At the PBE level, half-Heusler YPtSb (+2% biaxial strain in the (001) plane, other dimensions held) shows an energy relative to the unstrained cell of 12.42 meV/atom and a mean in-plane stress, positive in tension of 4.000 GPa.
At the LDA level, ordered Cd₀.₇₅Zn₀.₂₅Te (space group P3m1, trigonal) shows a mean electron mass of 0.06 m_e.
According to EAM (force field), NiAgCu2 (space group R3m) (+2% uniaxial strain along [0001]) has a volume of 13.4 Å³/atom.
At the PBE level, ordered Mg₀.₅Zn₀.₅Se (space group P6₃mc, hexagonal) shows a volume of 25.3 Å³/atom.
At the MACE-MPA-0 (machine-learned potential) level, CoFeNi₂ (space group P4mm, tetragonal) shows a bulk modulus of 182 GPa.
At the PBE level, SiO2 (space group P6222) (-1% uniaxial strain along [11-20]) shows a lattice constant c of 5.617 Å, a density of 2.380 g/cm³, a mean distance to the nearest neighbour of 1.622 Å, a shortest distance from Si to its first shell of neighbours of 1.621 Å, a longest distance from Si to its first shell of neighbours of 1.623 Å and a mean transverse strain of 0.324 %. Measurements on unstrained SiO2 (high-temperature quartz, P6222) find a density of 2.52 g/cm³ (high-temperature form). Measurements on unstrained SiO2 (β-quartz, P6222) find a = 5.01, c = 5.47 Å (high-temperature phase).
According to PBEsol, Ba₂ZrPbO₆ (space group Fm-3m, cubic) (+1% biaxial strain in the (111) plane) has a lowest optical phonon at the zone centre (negative if imaginary) of -103.4 cm⁻¹, a mean electronic relative permittivity of 5.238, a long-wavelength refractive index (mean over directions) of 2.289 and a birefringence (extraordinary less ordinary index) of -0.014.
At the MACE-MPA-0 (machine-learned potential) level, ordered Cs₀.₅Rb₀.₅Cl₀.₅I₀.₅ (space group P4mm, tetragonal) (-2.4% biaxial strain in the (001) plane) shows an energy relative to the unstrained cell of 4.321 meV/atom and a mean in-plane stress, positive in tension of -0.623 GPa.
At the r2SCAN level, PbPdS₂ (space group Imma, orthorhombic) (at 4 GPa) shows a volume of 20.6 Å³/atom.
According to r2SCAN, a sheet of CoCl2 (+3.6% biaxial strain in its plane) has an ionization energy of 7.12 eV.
At the PBE level, EuZn₂Ge₂ (space group I4/mmm, tetragonal) shows a net moment of 1.40 μB/atom. Measurements on it find a saturation moment per atom of 1.32 μB (powder, in a saturating field, 2 K, magnetization at 5.5 T).
At the PBEsol level, MnFe₂Al (space group I4/mmm, tetragonal) (at 6 GPa) shows a volume of 10.7 Å³/atom.
At the PBE+D3(BJ) level, Bi₃InS₃Se₃ (space group R3m, rhombohedral) shows an energy of formation of -0.46 eV/atom.
According to PBEsol, CsCdSb (space group P4/nmm, tetragonal) has a density of states within about 0.2 eV of the Fermi level of 0.103 states/eV per atom, a shear modulus (Hill average) of 10.40 GPa, a Young's modulus (Hill average) of 26.44 GPa, an elastic constant C11 of 41.58 GPa, an elastic constant C12 of 9.38 GPa and an elastic constant C13 of 12.05 GPa.
According to r2SCAN, WRuN (space group P4/nmm, tetragonal) (-1.2% uniaxial strain along [100]) has a density of states within about 0.2 eV of the Fermi level of 0.680 states/eV per atom, an energy relative to the unstrained cell of 2.681 meV/atom and a uniaxial stress, positive in tension of -6.334 GPa.
At the PET-OMat-S (machine-learned potential) level, B27 TiSi (+3% biaxial strain in the (001) plane) shows a volume of 15.6 Å³/atom.
At the PET-OMAD-S (machine-learned potential) level, ordered Ge₀.₉Si₀.₁ (space group I-4m2, tetragonal) shows an energy of formation of 0.00 eV/atom.
At the PBEsol level, LaNi₂Si₃ (space group P6/mmm, hexagonal) (+1.6% biaxial strain in the (0001) plane) shows a strain normal to the (0001) plane of -1.079 %.
According to r2SCAN, TaNb₄CrN₆ (space group P3m1, trigonal) (+0.8% uniaxial strain along [11-20]) has a volume of 10.5 Å³/atom.
At the MACE-MPA-0 (machine-learned potential) level, L10 FePd (space group P4/mmm) shows a shear modulus (Hill average) of 73.50 GPa, a Young's modulus (Hill average) of 192.4 GPa and an energy relative to the P63/mmc structure of -70.46 meV/atom.
According to PBE, Ru₂Cu (space group P4/mmm, tetragonal) (on the lattice of Al2Cu) has a mean distance to the nearest neighbour of 2.516 Å and a mean distance from the Ru site to its 4 nearest neighbours of 2.516 Å.
At the PBE level, WP (space group P-6m2, hexagonal) (at 10 GPa) shows a density of states within about 0.2 eV of the Fermi level of 0.367 states/eV per atom and a mean Fermi velocity of 7.027 10⁵ m/s.
At the rev-vdW-DF2 level, RuO₄ (space group P-43n, cubic) (+1.2% biaxial strain in the (111) plane) shows an energy relative to the unstrained cell of -0.065 meV/atom and a mean in-plane stress, positive in tension of 0.277 GPa.
At the LDA level, TiVSiGe (space group Pm, monoclinic) (+0.8% biaxial strain in the (010) plane) shows a density of states within about 0.2 eV of the Fermi level of 0.658 states/eV per atom and a mean Fermi velocity of 3.346 10⁵ m/s.
According to LDA, SnReSeTe₃ (space group P3m1, trigonal) has a density of states within about 0.2 eV of the Fermi level of 0.664 states/eV per atom.
According to AM05, a freestanding sheet of HfTaSSe₃ (+1.6% biaxial strain in its plane) has a work function of 4.87 eV.
According to PBE, LiInCl₄ (space group R-3m, rhombohedral) (at 4 GPa) has a volume of 21.2 Å³/atom.
At the vdW-DF-cx level, V₂W₃N₅ (space group P-6m2, hexagonal) shows a density of states within about 0.2 eV of the Fermi level of 0.372 states/eV per atom.
According to PBE+D3(BJ), MgAl₂SnO₆ (space group P-3m1, trigonal) (-1% biaxial strain in the (0001) plane) has a volume of 11.2 Å³/atom.
According to GW (G0W0 from PBE), wurtzite AlAs has a computed band gap of 2.37 eV. Measurements on AlAs (F-43m) find a band gap of 2.16 eV (approximate).
According to GW (G0W0 from PBEsol), ordered Sc₀.₅In₀.₅N (space group P4/mmm, tetragonal) (-1.5% uniaxial strain along [100], other dimensions held) has a computed smallest direct gap of 1.667 eV.
At the HSE06@PBE level, a sheet of In5GaS6 (on the lattice of In5GaSe6) (remark: doubtful) shows an ionization energy of 6.66 eV.